Calculated properties

At the MEAM (force field) level, Ir (-0.75% isotropic strain within the (111) plane) shows a strain energy Es of 4.218 meV atom⁻¹ and an average in-plane normal stress (+ tensile, − compressive) of -6.494 GPa. According to PBE+D3(BJ), MoSSe in P3m1, no. 156 (-0.5% isotropic strain within the (0001) plane) has a calculated energy band gap of 0.45 eV. Experiment gives MoSSe (P3m1) a band gap of 1.96 eV (film, 1 layer, 13 K, scanning tunnelling spectroscopy). According to MEAM (force field), 4H-SiC has a volume of 10.4 Å^3/atom. In experiments on SiC (R3m), the volume is 10.33 Å³/atom (diffraction). According to rigid-ion Morse (force field), Zn2SiO4 in I-42d, no. 122 (+1.5% isotropic strain within the (001) plane) has a volume of 11.4 Å^3/atom. Measurements on unstrained Zn2SiO4 (R-3) find a volume of 12.52 Å³/atom (diffraction).